Relaxed structures from a DFT study of Pd on La's site in La2O3 (Ia-3)

They can include metastable forms and reference structures, such as a clean host or a free molecule. Learned potentials proposed many of the starting structures, and made any amorphous part.

A periodic cell (La63O96Pd, atomic moments summing to 0.9 μB), relaxed in r2SCAN:
160
Lattice="-11.3787 -11.3787 0 -11.3787 0 -11.3787 0 -11.3787 -11.3787" pbc="T T T"
O -12.807 -12.681 -21.802
O -15.883 -15.457 -21.312
O -18.536 -18.244 -21.179
La -13.829 -11.363 -19.957
La -14.533 -17.038 -19.922
La -17.054 -14.211 -19.591
La -11.361 -8.544 -19.586
O -18.517 -15.904 -18.659
O -15.581 -12.531 -18.667
O -12.52 -12.948 -18.593
O -9.907 -10.222 -18.629
O -18.232 -21.172 -18.545
O -15.894 -18.636 -18.536
O -21.154 -18.526 -18.221
O -15.47 -15.596 -18.24
O -12.963 -9.923 -18.231
La -14.214 -19.584 -17.067
La -17.055 -17.063 -17.071
La -19.909 -14.55 -17.069
La -14.209 -13.883 -17.093
La -17.07 -11.382 -17.061
La -11.374 -11.372 -17.065
La -8.523 -8.86 -17.061
O -15.455 -21.306 -15.889
O -18.632 -18.529 -15.904
O -12.966 -15.613 -15.91
O -9.801 -12.842 -15.899
O -15.491 -9.92 -15.902
O -12.528 -18.692 -15.578
O -18.219 -15.479 -15.608
O -15.894 -12.969 -15.615
O -10.219 -9.79 -15.599
O -12.544 -7.281 -15.601
O -15.594 -18.233 -15.486
O -21.291 -15.915 -15.493
O -9.923 -15.916 -15.471
O -12.839 -12.539 -15.499
O -7.141 -10.218 -15.479
La -11.383 -14.226 -14.551
La -17.045 -19.917 -14.544
La -19.573 -17.057 -14.225
La -13.877 -17.095 -14.222
La -14.548 -11.38 -14.226
La -8.868 -11.373 -14.221
La -3.142 -11.418 -14.183
La -13.902 -5.695 -14.224
La -17.058 -14.222 -13.896
La -5.707 -14.23 -13.893
La -11.376 -8.523 -13.887
La -11.413 -20.012 -13.794
O -9.927 -18.333 -12.958
O -15.595 -15.918 -12.966
O -18.517 -12.517 -12.969
O -7.164 -12.537 -12.96
O -12.837 -10.216 -12.965
O -9.914 -6.828 -12.952
O -21.539 -13.07 -12.933
O -12.555 -4.12 -12.854
O -12.523 -15.513 -12.84
O -10.225 -12.961 -12.838
O -15.902 -9.802 -12.837
O -4.477 -9.808 -12.842
O -6.844 -7.279 -12.836
O -12.746 -21.822 -12.748
O -12.965 -18.588 -12.53
O -18.643 -15.592 -12.543
O -7.285 -15.62 -12.534
O -15.471 -12.848 -12.539
O -4.141 -12.845 -12.538
O -9.791 -9.906 -12.532
O -12.954 -7.146 -12.524
La -11.378 -17.089 -11.372
La -14.217 -14.566 -11.382
La -8.538 -13.892 -11.377
La -19.938 -13.846 -11.431
La -17.053 -11.387 -11.374
La -11.376 -11.376 -11.374
La -5.704 -11.369 -11.38
Pd -0.016 -11.355 -11.351
La -14.218 -8.863 -11.377
La -8.537 -8.187 -11.371
La -17.066 -5.69 -11.378
La -11.378 -5.666 -11.384
La -5.685 -5.69 -11.376
La -14.194 -3.125 -11.421
La -8.562 -19.633 -11.338
La -2.816 -8.917 -11.326
O -9.801 -15.611 -10.232
O -12.961 -12.848 -10.221
O -18.616 -9.909 -10.217
O -7.281 -9.908 -10.213
O -4.104 -7.167 -10.205
O -15.469 -7.136 -10.22
O -9.794 -4.17 -10.22
O -10.027 -0.922 -10
O -10.203 -18.638 -9.904
O -15.911 -15.476 -9.917
O -6.851 -12.953 -9.918
O -18.275 -12.941 -9.906
O -12.53 -9.792 -9.914
O -1.149 -9.755 -9.87
O -10.232 -7.243 -9.913
O -12.841 -15.926 -9.8
O -9.915 -12.54 -9.787
O -15.591 -10.217 -9.792
O -4.227 -10.234 -9.782
O -7.158 -6.838 -9.785
O -12.83 -4.423 -9.799
La -11.343 -2.745 -8.959
La -11.379 -14.233 -8.866
La -17.049 -8.526 -8.862
La -5.696 -8.534 -8.853
La -19.614 -11.338 -8.574
La -8.855 -17.064 -8.535
La -13.888 -11.381 -8.533
La -8.205 -11.376 -8.524
La -8.879 -5.662 -8.531
La -3.182 -5.695 -8.526
La -11.372 -8.529 -8.201
La -5.713 -2.837 -8.21
O -15.614 -12.538 -7.274
O -9.916 -10.216 -7.254
O -1.464 -6.856 -7.274
O -12.831 -6.838 -7.28
O -7.163 -4.523 -7.267
O -10.213 -15.483 -7.157
O -12.538 -12.967 -7.155
O -10.229 -4.065 -7.173
O -6.859 -9.79 -7.134
O -4.535 -7.277 -7.144
O -7.264 -12.842 -6.854
O -12.956 -9.912 -6.856
O -7.3 -1.449 -6.863
O -9.788 -7.145 -6.84
O -4.126 -4.225 -6.848
La -14.232 -13.897 -5.692
La -17.066 -11.376 -5.688
La -11.383 -11.386 -5.688
La -8.547 -8.88 -5.654
La -2.849 -8.211 -5.689
La -11.376 -5.69 -5.685
La -5.7 -5.695 -5.684
La 0 -5.694 -5.692
La -8.541 -3.171 -5.687
O -9.793 -12.834 -4.543
O -7.286 -7.163 -4.514
O -1.606 -4.242 -4.544
O -10.238 -9.813 -4.155
O -6.861 -4.121 -4.218
O -4.525 -1.583 -4.21
O -12.849 -12.534 -4.121
O -7.175 -10.231 -4.083
O -4.239 -6.857 -4.097
La -11.387 -14.223 -3.176
La -5.703 -8.55 -3.164
La -8.935 -11.41 -2.788
La -8.221 -5.72 -2.833
O -4.219 -4.513 -1.579
O -6.871 -7.3 -1.444
O -9.967 -10.075 -0.935

A periodic cell (La63O96Pd, charge +2, atomic moments summing to 0.9 μB), relaxed in r2SCAN:
160
Lattice="-11.3787 -11.3787 0 -11.3787 0 -11.3787 0 -11.3787 -11.3787" pbc="T T T"
O -12.722 -12.672 -21.94
O -15.885 -15.465 -21.312
O -18.549 -18.246 -21.185
La -14.537 -17.044 -19.914
La -13.827 -11.402 -19.948
La -17.066 -14.219 -19.589
La -11.329 -8.554 -19.614
O -15.57 -12.53 -18.686
O -18.245 -21.185 -18.558
O -18.532 -15.903 -18.643
O -12.527 -12.965 -18.624
O -9.911 -10.22 -18.632
O -15.896 -18.65 -18.536
O -12.976 -9.928 -18.334
O -21.179 -18.55 -18.244
O -15.483 -15.604 -18.241
La -14.217 -19.592 -17.065
La -17.062 -17.067 -17.065
La -14.22 -13.897 -17.09
La -11.377 -11.379 -17.067
La -8.528 -8.86 -17.052
La -11.377 -5.692 -17.069
La -19.915 -14.546 -17.047
O -15.456 -21.314 -15.889
O -18.638 -18.536 -15.9
O -12.973 -15.626 -15.912
O -9.81 -12.839 -15.92
O -15.481 -9.922 -15.912
O -12.51 -18.707 -15.555
O -18.235 -15.489 -15.603
O -15.906 -12.976 -15.62
O -10.228 -9.802 -15.61
O -12.543 -7.28 -15.616
O -15.592 -18.244 -15.487
O -21.31 -15.887 -15.458
O -9.922 -15.912 -15.49
O -12.845 -12.542 -15.518
O -7.139 -10.216 -15.481
La -11.385 -14.225 -14.558
La -17.044 -19.917 -14.541
La -19.587 -17.068 -14.221
La -13.895 -17.087 -14.217
La -14.555 -11.387 -14.227
La -8.867 -11.378 -14.223
La -3.153 -11.436 -14.212
La -13.893 -5.708 -14.236
La -17.078 -14.226 -13.901
La -5.709 -14.233 -13.894
La -11.378 -8.535 -13.89
La -11.429 -19.977 -13.811
O -9.932 -18.359 -12.977
O -15.612 -15.915 -12.973
O -18.598 -12.53 -12.976
O -7.146 -12.529 -12.958
O -12.845 -10.22 -12.968
O -9.92 -6.837 -12.944
O -12.536 -15.517 -12.848
O -10.22 -12.968 -12.848
O -15.917 -9.812 -12.839
O -4.413 -9.79 -12.832
O -6.844 -7.279 -12.836
O -12.542 -4.132 -12.848
O -12.683 -21.913 -12.731
O -21.86 -12.755 -12.708
O -12.97 -18.617 -12.53
O -18.683 -15.572 -12.534
O -7.28 -15.619 -12.545
O -15.509 -12.849 -12.54
O -4.118 -12.846 -12.531
O -9.791 -9.912 -12.539
O -12.954 -7.149 -12.527
La -11.38 -17.069 -11.377
La -14.224 -14.558 -11.384
La -8.536 -13.89 -11.378
La -19.95 -13.826 -11.431
La -17.062 -11.381 -11.383
La -11.38 -11.381 -11.38
La -5.695 -11.377 -11.377
La -14.219 -8.869 -11.38
La -8.533 -8.201 -11.375
La -11.377 -5.69 -11.381
La -5.69 -5.69 -11.38
La -14.214 -3.167 -11.44
La -8.542 -19.592 -11.321
La -2.808 -8.932 -11.328
O -9.803 -15.61 -10.232
O -12.968 -12.848 -10.218
O -18.639 -9.913 -10.228
O -7.248 -9.91 -10.218
O -4.074 -7.186 -10.226
O -15.476 -7.141 -10.214
O -9.787 -4.142 -10.23
O -0.896 -10.004 -10.052
O -10.074 -0.845 -10.029
O -10.213 -18.628 -9.911
O -15.913 -15.479 -9.923
O -18.343 -12.968 -9.928
O -6.839 -12.946 -9.92
O -12.536 -9.793 -9.911
O -10.221 -7.242 -9.911
O -12.837 -15.922 -9.813
O -9.912 -12.539 -9.791
O -15.61 -10.23 -9.802
O -4.159 -10.229 -9.783
O -7.145 -6.844 -9.785
O -12.825 -4.399 -9.782
La -11.379 -14.223 -8.867
La -17.048 -8.527 -8.865
La -5.679 -8.532 -8.858
La -11.327 -2.782 -8.949
La -8.863 -17.05 -8.525
La -13.89 -11.38 -8.535
La -8.202 -11.374 -8.531
La -19.603 -11.324 -8.547
La -8.862 -5.671 -8.543
La -3.171 -5.692 -8.538
La -11.371 -8.534 -8.201
La -5.713 -2.842 -8.219
O -15.618 -12.543 -7.278
O -1.448 -6.872 -7.301
O -12.835 -6.847 -7.269
O -7.165 -4.515 -7.272
O -9.911 -10.216 -7.241
O -4.523 -7.269 -7.156
O -10.248 -4.053 -7.205
O -10.215 -15.481 -7.143
O -12.53 -12.957 -7.147
O -6.851 -9.783 -7.139
O -4.118 -4.222 -6.859
O -7.3 -1.444 -6.869
O -7.276 -12.838 -6.847
O -12.946 -9.92 -6.839
O -9.783 -7.134 -6.848
La -14.23 -13.899 -5.704
La -11.379 -11.381 -5.692
La -5.689 -11.38 -5.691
La -8.535 -8.861 -5.668
La -2.844 -8.213 -5.712
La -11.378 -5.691 -5.69
La -5.694 -5.691 -5.693
La -8.54 -3.167 -5.695
La -5.688 0 -5.691
O -7.273 -7.155 -4.519
O -1.576 -4.21 -4.517
O -9.781 -12.83 -4.425
O -6.862 -4.109 -4.224
O -4.513 -1.574 -4.201
O -12.846 -12.539 -4.127
O -7.186 -10.23 -4.074
O -10.229 -9.795 -4.135
O -4.226 -6.857 -4.116
La -5.691 -8.542 -3.172
La -11.428 -14.205 -3.146
La -8.929 -11.356 -2.811
La -8.219 -5.716 -2.846
O -4.207 -4.513 -1.576
O -6.87 -7.295 -1.448
O -10.035 -10.087 -0.819
La -5.688 -5.691 -0.002
Pd 0 -0.001 -0.001

A periodic cell (La63O96Pd, charge +4, atomic moments summing to 0.9 μB), relaxed in r2SCAN:
160
Lattice="-11.3787 -11.3787 0 -11.3787 0 -11.3787 0 -11.3787 -11.3787" pbc="T T T"
O -12.832 -12.507 -21.899
O -15.894 -15.451 -21.309
O -18.562 -18.236 -21.185
La -14.556 -17.044 -19.911
La -13.914 -11.354 -19.918
La -17.09 -14.21 -19.585
La -11.347 -8.514 -19.612
O -9.917 -10.28 -18.751
O -12.539 -12.954 -18.674
O -15.6 -12.508 -18.68
O -18.248 -21.215 -18.594
O -18.55 -15.884 -18.633
O -15.908 -18.653 -18.548
O -21.196 -18.569 -18.256
O -12.98 -9.912 -18.331
O -15.496 -15.599 -18.246
La -14.231 -19.582 -17.072
La -17.072 -17.067 -17.084
La -11.388 -17.044 -17.081
La -14.222 -13.89 -17.108
La -11.374 -11.384 -17.093
La -8.536 -8.87 -17.07
La -11.376 -5.715 -17.077
La -19.913 -14.542 -17.029
O -15.469 -21.311 -15.899
O -18.668 -18.55 -15.933
O -12.98 -15.602 -15.928
O -9.814 -12.831 -15.93
O -15.503 -9.914 -15.907
O -10.236 -9.786 -15.653
O -12.513 -18.681 -15.574
O -18.24 -15.504 -15.608
O -15.898 -12.976 -15.634
O -12.843 -12.526 -15.551
O -12.562 -7.266 -15.606
O -15.604 -18.232 -15.497
O -21.322 -15.906 -15.459
O -9.931 -15.899 -15.503
O -7.156 -10.216 -15.514
La -17.068 -19.918 -14.567
La -11.393 -14.21 -14.56
La -19.583 -17.109 -14.246
La -13.909 -17.046 -14.231
La -14.54 -11.372 -14.243
La -8.877 -11.372 -14.229
La -3.216 -11.425 -14.215
La -13.91 -5.719 -14.216
La -17.025 -14.241 -13.947
La -5.739 -14.225 -13.885
La -11.38 -8.534 -13.902
La -11.455 -19.901 -13.837
O -9.95 -18.321 -12.976
O -15.598 -15.902 -12.976
O -18.603 -12.603 -12.951
O -7.168 -12.518 -12.955
O -12.848 -10.204 -12.969
O -10.233 -12.952 -12.851
O -6.851 -7.298 -12.852
O -9.925 -6.824 -12.942
O -12.545 -15.486 -12.843
O -15.91 -9.804 -12.835
O -4.498 -9.784 -12.844
O -12.534 -4.095 -12.826
O -12.84 -21.766 -12.747
O -18.601 -15.651 -12.56
O -15.504 -12.836 -12.563
O -9.802 -9.902 -12.554
O -13.011 -18.563 -12.55
O -7.293 -15.607 -12.541
O -4.144 -12.838 -12.519
O -12.954 -7.135 -12.524
O -21.782 -12.755 -12.013
La -17.025 -17.117 -11.391
La -5.709 -17.054 -11.376
La -11.403 -17.042 -11.367
La -14.23 -14.542 -11.371
La -19.665 -14.057 -11.361
La -8.559 -13.878 -11.371
La -17.027 -11.361 -11.398
La -11.389 -11.371 -11.377
La -5.737 -11.366 -11.36
Pd -0.251 -11.154 -11.4
La -14.212 -8.86 -11.372
La -2.935 -8.834 -11.356
La -8.537 -8.207 -11.375
La -11.374 -5.709 -11.383
La -14.258 -3.152 -11.436
La -8.561 -19.558 -11.317
O -10.133 -0.985 -10.607
O -18.649 -9.913 -10.255
O -9.82 -15.594 -10.217
O -12.98 -12.834 -10.193
O -7.285 -9.906 -10.185
O -4.105 -7.16 -10.187
O -15.489 -7.133 -10.219
O -9.766 -4.156 -10.208
O -1.02 -9.836 -10.108
O -10.223 -18.609 -9.907
O -15.936 -15.484 -9.919
O -18.274 -12.982 -9.895
O -6.868 -12.94 -9.903
O -12.541 -9.784 -9.896
O -10.226 -7.243 -9.906
O -12.855 -15.907 -9.799
O -9.933 -12.527 -9.783
O -15.611 -10.229 -9.802
O -4.216 -10.184 -9.777
O -7.152 -6.835 -9.796
O -12.829 -4.378 -9.764
La -17.039 -8.508 -8.888
La -11.367 -2.853 -8.931
La -11.388 -14.213 -8.849
La -5.722 -8.521 -8.816
La -8.871 -17.029 -8.526
La -13.885 -11.369 -8.515
La -8.234 -11.37 -8.508
La -19.499 -11.299 -8.52
La -8.851 -5.699 -8.52
La -3.176 -5.682 -8.514
La -11.377 -8.533 -8.186
La -5.673 -2.861 -8.175
O -1.453 -6.862 -7.289
O -12.848 -6.841 -7.276
O -7.161 -4.52 -7.258
O -15.595 -12.547 -7.25
O -9.929 -10.222 -7.193
O -10.263 -4.046 -7.219
O -10.217 -15.475 -7.12
O -12.517 -12.943 -7.104
O -6.875 -9.774 -7.1
O -4.533 -7.262 -7.131
O -7.284 -1.437 -6.872
O -7.302 -12.829 -6.817
O -12.936 -9.917 -6.801
O -9.789 -7.136 -6.831
O -4.096 -4.218 -6.825
La -14.225 -13.885 -5.689
La -5.703 -11.376 -5.68
La -2.858 -8.21 -5.698
La -5.697 -5.688 -5.669
La -8.542 -3.159 -5.691
La -5.683 -0.008 -5.681
La -11.39 -11.364 -5.645
La -8.556 -8.848 -5.647
O -7.273 -7.155 -4.504
O -1.541 -4.197 -4.489
O -9.77 -12.834 -4.253
O -6.875 -4.097 -4.217
O -4.524 -1.569 -4.193
O -12.842 -12.552 -4.053
O -10.218 -9.801 -4.091
O -4.229 -6.846 -4.084
O -7.207 -10.247 -4.012
La -11.463 -14.301 -3.191
La -5.689 -8.52 -3.149
La -8.854 -11.307 -2.782
La -8.234 -5.699 -2.846
O -4.207 -4.492 -1.559
O -6.887 -7.282 -1.439
O -10.181 -10.009 -0.843

A periodic cell (La31O48Pd, charge -1), relaxed in r2SCAN with forces of up to 0.13 eV/Å left:
80
Lattice="0 0 -11.3787 0 11.3787 0 11.3787 0 0" pbc="T T T"
La 11.372 5.665 -11.374
La 8.523 8.212 -11.358
La 2.904 8.771 -11.352
Pd 1.289 0.008 -11.339
O 3.995 1.43 -10.227
O 7.246 4.191 -10.247
O 1.593 7.125 -10.223
O 1.188 4.105 -9.902
O 6.823 7.222 -9.913
O 4.522 9.739 -9.904
O 9.486 9.712 -9.942
O 7.078 1.115 -9.816
O 10.007 1.83 -9.757
O 4.222 4.516 -9.804
O 9.914 6.759 -9.796
O 1.432 10.121 -9.784
La 5.689 2.814 -8.89
La 11.291 8.546 -8.903
La 8.882 0.038 -8.571
La 8.207 5.628 -8.552
La 2.507 5.702 -8.527
La 3.182 11.35 -8.506
La 11.356 2.847 -8.206
La 5.739 8.528 -8.199
O 1.478 1.137 -7.296
O 4.247 6.849 -7.282
O 7.165 10.232 -7.26
O 4.52 1.558 -7.184
O 6.838 4.06 -7.163
O 9.913 4.549 -7.236
O 1.155 7.291 -7.158
O 10.272 9.806 -7.108
O 7.311 7.13 -6.856
O 9.836 1.477 -6.75
O 1.602 4.259 -6.823
O 4.107 9.9 -6.841
La 0.008 0.005 -5.684
La 2.845 2.519 -5.715
La 8.551 3.173 -5.662
La 0.001 5.719 -5.684
La 5.704 5.678 -5.7
La 2.839 8.193 -5.693
La 8.563 8.875 -5.704
La 5.712 11.373 -5.709
O 7.252 1.46 -4.549
O 4.11 4.22 -4.549
O 9.836 7.208 -4.484
O 1.612 9.901 -4.486
O 1.202 1.593 -4.258
O 6.845 9.763 -4.266
O 10.232 4.153 -4.228
O 4.523 7.25 -4.249
O 4.236 1.161 -4.131
O 7.161 4.538 -4.1
O 1.453 6.882 -4.072
O 9.928 10.205 -4.095
La 5.696 2.835 -3.185
La 11.369 8.579 -3.117
La 3.164 5.67 -2.865
La 2.565 11.377 -2.896
La 8.202 0.004 -2.84
La 8.881 5.708 -2.833
La 11.347 2.83 -2.54
La 5.706 8.515 -2.548
O 9.694 1.432 -1.889
O 1.481 4.529 -1.577
O 7.143 6.823 -1.604
O 4.243 10.157 -1.625
O 6.73 1.533 -1.475
O 4.521 4.096 -1.48
O 10.254 7.298 -1.45
O 1.603 1.486 -1.264
O 1.224 9.909 -1.349
O 4.106 7.114 -1.183
O 7.251 9.891 -1.163
O 9.787 4.282 -1.149
La 8.565 2.476 -0.041
La 2.846 3.222 -0.001
La 5.71 5.658 -0.018
La 5.676 11.35 -0.022

A periodic cell (La31O48Pd, charge -2, atomic moments summing to 1 μB), relaxed in r2SCAN with forces of up to 0.13 eV/Å left:
80
Lattice="0 0 -11.3787 0 11.3787 0 11.3787 0 0" pbc="T T T"
La 2.814 3.129 -11.374
La 5.697 11.358 -11.374
Pd 0.282 0.324 -10.353
O 4.139 1.465 -10.199
O 7.272 4.198 -10.237
O 1.559 7.161 -10.204
O 10.193 1.661 -9.937
O 1.154 4.124 -9.894
O 6.802 7.229 -9.915
O 9.437 9.683 -9.944
O 4.531 9.813 -9.888
O 7.157 1.16 -9.799
O 4.238 4.533 -9.769
O 9.907 6.77 -9.788
O 1.46 10.178 -9.722
La 5.699 2.836 -8.873
La 11.281 8.543 -8.886
La 8.194 5.653 -8.551
La 3.168 0.035 -8.536
La 2.501 5.698 -8.548
La 8.84 11.359 -8.535
La 0.035 2.828 -8.198
La 5.688 8.532 -8.213
O 9.909 4.51 -7.273
O 4.223 6.844 -7.277
O 7.131 10.221 -7.258
O 1.492 1.167 -7.217
O 1.12 7.267 -7.174
O 4.529 1.583 -7.149
O 6.85 4.089 -7.14
O 10.212 9.763 -7.098
O 1.588 4.223 -6.853
O 7.265 7.133 -6.856
O 4.09 9.909 -6.859
O 9.804 1.477 -6.845
La 2.827 2.49 -5.668
La 8.542 3.153 -5.669
La 5.677 5.68 -5.682
La 11.361 5.684 -5.693
La 2.814 8.2 -5.713
La 8.522 8.849 -5.68
La 5.667 11.358 -5.677
La 11.363 11.363 -5.682
O 7.24 1.45 -4.553
O 1.55 9.894 -4.609
O 4.086 4.226 -4.521
O 9.752 7.116 -4.547
O 1.123 1.564 -4.262
O 10.228 4.107 -4.232
O 4.509 7.274 -4.233
O 6.816 9.756 -4.24
O 4.21 1.133 -4.115
O 7.136 4.507 -4.1
O 1.452 6.821 -4.139
O 9.887 10.196 -4.102
La 5.648 2.822 -3.168
La 11.374 8.521 -3.166
La 8.203 -0.001 -2.85
La 3.151 5.699 -2.829
La 8.865 5.668 -2.837
La 2.48 11.333 -2.804
La 0.025 2.796 -2.495
La 5.671 8.532 -2.511
O 9.734 1.379 -1.842
O 1.465 4.594 -1.557
O 7.111 6.814 -1.625
O 1.385 9.523 -1.64
O 4.266 10.23 -1.568
O 6.773 1.578 -1.457
O 4.516 4.107 -1.465
O 10.195 7.261 -1.476
O 1.817 1.613 -1.391
O 7.266 9.891 -1.173
O 9.783 4.257 -1.132
O 4.096 7.15 -1.14
La 8.557 2.476 -0.073
La 5.676 5.662 -0.008
La 11.371 5.688 -0.01
La 8.5 8.18 -0.004
La 2.809 8.864 -0.006

A periodic cell (La31O48Pd, charge +4, net moment 1 μB), relaxed in HSE06:
80
Lattice="0 0 -11.3787 0 11.3787 0 11.3787 0 0" pbc="T T T"
La 3.07 8.728 -11.362
La 2.825 3.164 -11.311
O 9.859 10.389 -10.699
O 1.143 10.365 -10.626
O 4.147 1.456 -10.206
O 7.291 4.217 -10.201
O 1.621 7.216 -10.18
O 10.414 1.572 -10.148
O 1.179 4.171 -9.899
O 6.835 7.266 -9.939
O 4.468 9.776 -9.887
O 7.206 1.167 -9.796
O 4.218 4.501 -9.803
O 9.935 6.993 -9.773
La 5.719 2.863 -8.855
La 0.046 8.421 -8.845
La 3.279 0.085 -8.471
La 8.85 0.059 -8.466
La 2.556 5.679 -8.51
La 8.204 5.697 -8.517
La 0.063 2.856 -8.227
La 5.692 8.512 -8.173
O 1.479 1.089 -7.293
O 9.944 4.506 -7.311
O 10.246 9.825 -7.3
O 7.189 10.247 -7.279
O 4.52 1.541 -7.159
O 6.866 4.118 -7.158
O 4.217 6.869 -7.232
O 1.132 7.301 -7.183
O 9.819 1.448 -6.904
O 1.589 4.178 -6.87
O 7.275 7.16 -6.852
O 4.096 9.929 -6.83
La 2.852 2.506 -5.656
La 8.53 3.165 -5.704
La 0.011 5.636 -5.704
La 5.693 5.673 -5.678
La 8.541 8.866 -5.735
La 0.028 11.377 -5.674
La 5.702 11.355 -5.65
La 2.861 8.199 -5.641
O 7.291 1.426 -4.513
O 4.108 4.189 -4.525
O 9.842 7.169 -4.538
O 1.602 9.921 -4.29
O 1.177 1.569 -4.17
O 10.21 4.089 -4.232
O 4.51 7.254 -4.213
O 6.89 9.78 -4.217
O 9.933 10.193 -4.158
O 7.16 4.501 -4.108
O 1.443 6.834 -4.109
O 4.183 1.12 -4.036
La 5.71 2.831 -3.168
La 11.288 8.433 -3.239
La 3.178 5.626 -2.857
La 8.857 5.652 -2.877
La 8.211 11.322 -2.855
La 2.518 0.068 -2.807
La 5.693 8.504 -2.559
La 11.347 2.877 -2.485
O 1.45 4.476 -1.566
O 7.178 6.854 -1.581
O 4.164 10.162 -1.569
O 9.976 1.074 -1.451
O 6.899 1.553 -1.459
O 10.23 7.252 -1.478
O 4.499 4.045 -1.449
O 9.791 4.224 -1.173
O 4.141 7.108 -1.172
O 7.271 9.897 -1.142
O 1.236 1.39 -0.895
O 0.943 10.028 -0.635
Pd 11.169 0.289 -0.088
La 8.468 8.129 -0.091
La 5.714 0.014 -0.001
La 8.502 2.533 -0.003
La 5.706 5.62 -0.009
La 0.012 5.679 -0.015

A periodic cell (La31O48Pd, charge +3, net moment 2 μB), relaxed in HSE06 with forces of up to 0.11 eV/Å left:
80
Lattice="0 0 -11.3787 0 11.3787 0 11.3787 0 0" pbc="T T T"
La 5.691 5.692 -11.373
La 2.847 3.163 -11.321
O 10.057 10.143 -10.45
O 10.644 1.352 -10.226
O 4.164 1.469 -10.202
O 7.294 4.199 -10.242
O 1.566 7.227 -10.22
O 1.245 10.708 -10.1
O 1.13 4.11 -9.899
O 6.866 7.307 -9.934
O 4.36 9.791 -9.931
O 7.244 1.156 -9.816
O 4.201 4.515 -9.797
O 9.925 6.95 -9.777
La 5.725 2.867 -8.866
La 11.367 8.493 -8.906
La 3.24 0.094 -8.463
La 2.517 5.724 -8.518
La 8.197 5.708 -8.531
La 8.858 11.303 -8.512
La 5.655 8.521 -8.207
La 0.091 2.895 -8.119
O 9.939 4.534 -7.273
O 4.203 6.865 -7.267
O 7.183 10.221 -7.319
O 1.488 1.144 -7.229
O 4.54 1.573 -7.151
O 6.867 4.123 -7.168
O 1.139 7.301 -7.177
O 10.214 9.774 -7.226
O 9.8 1.445 -6.999
O 7.244 7.158 -6.873
O 1.578 4.212 -6.847
O 4.109 9.936 -6.837
La 8.531 3.172 -5.705
La 5.682 5.687 -5.685
La 11.371 5.702 -5.656
La 2.834 8.204 -5.657
La 8.523 8.836 -5.704
La 5.708 11.373 -5.653
La 11.377 11.363 -5.691
La 2.869 2.511 -5.631
O 7.311 1.436 -4.505
O 4.111 4.211 -4.505
O 9.79 7.158 -4.498
O 1.56 9.921 -4.45
O 1.151 1.575 -4.184
O 10.211 4.075 -4.207
O 4.505 7.254 -4.214
O 6.874 9.785 -4.212
O 9.9 10.206 -4.165
O 4.216 1.155 -4.072
O 7.155 4.51 -4.123
O 1.44 6.872 -4.067
La 5.706 2.845 -3.169
La 11.307 8.546 -3.156
La 2.449 0.018 -2.835
La 3.162 5.657 -2.844
La 8.85 5.657 -2.849
La 8.223 11.308 -2.841
La 11.351 2.811 -2.473
La 5.674 8.515 -2.527
O 1.441 4.436 -1.565
O 7.158 6.869 -1.569
O 4.16 10.205 -1.581
O 10.207 7.216 -1.455
O 10.095 0.858 -1.416
O 6.922 1.577 -1.447
O 4.515 4.088 -1.437
O 0.869 10.028 -1.327
O 7.226 9.906 -1.157
O 9.789 4.138 -1.146
O 4.053 7.179 -1.142
O 1.388 1.317 -0.983
Pd 0.045 0.053 -0.13
La 8.543 8.226 -0.062
La 2.845 8.861 -0.081
La 8.483 2.473 -0.023
La 11.363 5.665 -0.007
La 5.67 11.362 -0.009

A periodic cell (La31O48Pd, charge +2, net moment 1 μB), relaxed in HSE06 with forces of up to 0.19 eV/Å left:
80
Lattice="0 0 -11.3787 0 11.3787 0 11.3787 0 0" pbc="T T T"
La 8.607 2.417 -11.345
La 2.905 3.262 -11.286
Pd 11.366 11.347 -11.326
O 10.017 10.078 -10.559
O 4.122 1.488 -10.249
O 7.323 4.212 -10.218
O 1.579 7.219 -10.237
O 10.492 1.346 -10.029
O 1.296 10.453 -9.966
O 1.182 4.172 -9.901
O 6.884 7.315 -9.941
O 4.427 9.826 -9.932
O 7.223 1.144 -9.802
O 4.237 4.539 -9.798
O 9.934 6.941 -9.82
La 5.747 2.852 -8.873
La 0.032 8.567 -8.942
La 8.955 11.347 -8.577
La 3.158 0.067 -8.543
La 2.513 5.74 -8.519
La 8.223 5.717 -8.545
La 0.073 2.84 -8.218
La 5.671 8.548 -8.221
O 9.945 4.514 -7.291
O 4.221 6.872 -7.257
O 7.176 10.22 -7.314
O 1.475 1.175 -7.21
O 4.52 1.595 -7.171
O 6.87 4.114 -7.17
O 1.16 7.314 -7.177
O 10.236 9.803 -7.225
O 9.809 1.451 -6.943
O 1.593 4.231 -6.855
O 7.264 7.166 -6.87
O 4.089 9.946 -6.869
La 5.71 0.006 -5.701
La 2.864 2.519 -5.658
La 8.535 3.167 -5.724
La 0.004 5.704 -5.698
La 5.702 5.694 -5.694
La 2.856 8.215 -5.677
La 8.529 8.872 -5.722
La 11.371 11.376 -5.702
O 7.309 1.452 -4.508
O 4.133 4.218 -4.51
O 9.799 7.157 -4.513
O 1.596 9.933 -4.444
O 10.239 4.056 -4.189
O 4.519 7.261 -4.219
O 6.868 9.8 -4.225
O 9.921 10.213 -4.156
O 4.211 1.147 -4.08
O 1.155 1.571 -4.125
O 7.172 4.511 -4.123
O 1.446 6.871 -4.085
La 5.724 2.837 -3.164
La 11.319 8.546 -3.152
La 8.858 5.675 -2.853
La 2.462 11.368 -2.871
La 3.176 5.678 -2.846
La 8.234 11.318 -2.828
La 11.303 2.85 -2.499
La 5.658 8.541 -2.515
O 1.456 4.383 -1.579
O 7.174 6.884 -1.59
O 4.144 10.247 -1.591
O 10.225 7.22 -1.479
O 10.087 0.92 -1.376
O 6.962 1.572 -1.45
O 4.544 4.117 -1.439
O 0.906 10.025 -1.311
O 9.803 4.161 -1.163
O 4.076 7.18 -1.166
O 7.219 9.917 -1.166
O 1.312 1.225 -0.658
La 8.556 8.232 -0.074
La 5.689 0.007 -0.009
La -0.001 5.692 0.001
La 5.725 5.722 -0.002
La 2.787 8.953 -0.029
